Simulation summary

| formula | symmetry | system | theory | remark | result | experimental value |
|---|---|---|---|---|---|---|
| ScIn2AlO6 | R3, No. 146 | - | PBEsol | doubtful | orientationally averaged effective hole mass (harmonic average) 2.536 m₀ | - |
| PtNiSi2 | Pmc21 | - | PET-OMat-S (machine-learned potential) | - | volume per atom 13.7 Å³ per atom | - |
| Ni7Ru | Fm-3m, No. 225 | - | PBEsol | - | ΔE_f 0.08 eV/atom | - |
| KLaZr2O6 | I-42m, No. 121 | - | MACE-MPA-0 (machine-learned potential) | - | lowest zone-centre optic mode frequency (negative when imaginary) -109.7 cm-1 | - |
| V2MoRu | Fm-3m, No. 225 | at 1.5 GPa | LDA (VWN)+SOC | doubtful | mean carrier speed at the Fermi energy 2.892 10⁵ m/s | - |
| MgAg2SiTe4 | I-4 | - | MS2 | - | calculated direct gap E_g,dir 1.249 eV | - |
| BiRuO3 | R3c | +0.8% biaxial strain in the (0001) plane | PBE | - | calculated electronic band gap 0.00 eV | - |
| TeMoO6 | - | sheet, on the lattice of WMoO6 | PBEsol | - | lowest zone-centre optic mode frequency (negative when imaginary) 74.56 cm-1 | - |
| beta-Ge3N4 | - | - | PET-OMAD-S (machine-learned potential) | - | isotropic shear modulus μ (Hill approximation) 78.66 GPa; Hill Young's modulus E_H 206.5 GPa; elastic stiffness constant C11 292.7 GPa; elastic stiffness constant C12 152.7 GPa; elastic stiffness constant C13 92.65 GPa; elastic stiffness constant C33 396.0 GPa | Ge3N4 (Fd-3m): shear modulus 188 GPa (laser ultrasonics) |
| Al2CS | R3m | - | PBE | - | lattice parameter a 3.455 Å; unit-cell parameter c 18.23 Å; crystal density 2.591 g/cm³; average nearest-neighbor distance 2.044 Å; shortest C–neighbor distance in the first coordination shell 1.915 Å; longest C–X distance (X = first-shell neighbor) 2.027 Å | - |
| ordered WS0.5Se1.5 | - | free-standing 2D crystal | PBE | doubtful | IP 5.07 eV | - |
| Si4C3Ge | P-4m2, No. 115 | - | LDA | - | electronic density of states near the Fermi level (within about 0.2 eV) 0.176 states/eV per atom | - |
| BaMg2Al2 | Cm, No. 8 | - | PBE | - | electronic density of states near the Fermi level (within about 0.2 eV) 0.527 states/eV per atom | - |
| HfSn2SiO8 | Cmm2, No. 35 | -2.25% uniaxial strain along [010], other dimensions held | r2SCAN+rVV10 | - | orientationally averaged effective hole mass (harmonic average) 1.644 m₀ | - |
| Hf5CN4 | R-3m, No. 166 | +0.75% uniaxial strain along [1-100] | PBE | - | electronic density of states near the Fermi level (within about 0.2 eV) 0.302 states/eV per atom; strain energy per atom 0.726 meV/atom; uniaxial stress (+ tensile, − compressive) 2.696 GPa | - |
| Si3CGe2 | P3m1, No. 156 | +2% biaxial strain in the (0001) plane | optB88-vdW | doubtful | electronic density of states near the Fermi level (within about 0.2 eV) 0.088 states/eV per atom | - |